DFT results

orthorhombic Al1 In1 N6 Sc4 [Pmmn, #59], 2 + 2 superlattice
functional: PET-OMAD-S (machine-learned potential)
atomic volume: 11.0 Å^3/atom

trigonal S2 Se2 Sn1 Zr1 [P3m1, #156], 4 + 4 superlattice
functional: LDA
atomic volume: 23.0 Å^3/atom

trigonal C2 Ta1 W1 [P3m1, #156]
functional: PET-OMat-S (machine-learned potential)
atomic volume: 13.6 Å^3/atom

Pd [Fm-3m]
functional: EAM (force field)
atomic volume: 14.7 Å^3/atom
lab value: volume 14.71 Å³/atom (diffraction)

trigonal Br3 I3 Mg1 Sn2 [P$\bar{3}$1m, #162], 2 + 2 superlattice
functional: PET-OMat-S+D3(BJ) (machine-learned potential)
atomic volume: 34.5 Å^3/atom

orthorhombic Hf1 N4 Pb2 Ti1 [Pmc2$_1$, #26], 2 + 2 superlattice
functional: r2SCAN
atomic volume: 17.0 Å^3/atom

Fe2SbTe [P-6m2]
functional: MACE-MPA-0 (machine-learned potential)
atomic volume: 17.7 Å^3/atom

orthorhombic Ag1 Al1 [Pbcm, #57], 2 + 2 superlattice
functional: WC
atomic volume: 16.4 Å^3/atom
lab value: Ag1 Al1 (R-3m): volume 17.18 Å³/atom (diffraction)

rhombohedral Ge1 Sn1 [R$\bar{3}$m, #166]
functional: PET-OMAD-S (machine-learned potential)
atomic volume: 28.8 Å^3/atom

trigonal Al1 In1 P1 Sb1 [P3m1, #156]
functional: MACE-MPA-0 (machine-learned potential)
atomic volume: 28.1 Å^3/atom

trigonal Pd1 Se1 Te1 [P3m1, #156]
functional: PBEsol
atomic volume: 21.4 Å^3/atom

trigonal Cu1 Ni1 Ru4 [P$\bar{3}$m1, #164], 2 + 2 superlattice
functional: PET-OMat-S (machine-learned potential)
atomic volume: 13.2 Å^3/atom

trigonal N1 Ta1 W1 [P3m1, #156], 3 + 3 superlattice
functional: LDA
atomic volume: 12.3 Å^3/atom

trigonal B4 Mo1 W1 [P$\bar{3}$m1, #164], 4 + 4 superlattice
functional: PBEsol
atomic volume: 9.1 Å^3/atom

tetragonal Hf1 Pd1 Ti1 Zn1 [P4mm, #99], 1 + 1 superlattice
functional: PBEsol
atomic volume: 16.3 Å^3/atom

monoclinic Ag1 Co1 Cu1 Ni1 Sn4 [Pm, #6], 2 + 2 superlattice
functional: PBEsol
atomic volume: 18.3 Å^3/atom

Rb2Au6P2IBr [P3m1], 2 + 2 superlattice
functional: PBE
atomic volume: 34.0 Å^3/atom

monoclinic Ag2 Cu2 Ni1 Pd1 Sn2 [Pm, #6], 1 + 1 superlattice
functional: PBEsol
atomic volume: 15.3 Å^3/atom

trigonal Cr1 Mo1 N2 [P$\bar{3}$m1, #164]
functional: PBE
remark: doubtful
atomic volume: 9.1 Å^3/atom

tetragonal Al1 Ir1 Mo6 [P$\bar{4}$m2, #115], 2 + 2 superlattice
functional: PBE
atomic volume: 15.4 Å^3/atom

monoclinic Co1 Ni2 Pt1 [P2/m, #10]
functional: PBEsol
atomic volume: 11.8 Å^3/atom

cubic Pt1 Si1 Ti1 [F$\bar{4}$3m, #216]
functional: PBE
atomic volume: 17.1 Å^3/atom

tetragonal Al1 As1 B2 P2 [I$\bar{4}$m2, #119]
functional: PBEsol
atomic volume: 15.0 Å^3/atom

LaYRh2As2 [Pmm2], 2 + 2 superlattice
functional: vdW-DF2
atomic volume: 23.3 Å^3/atom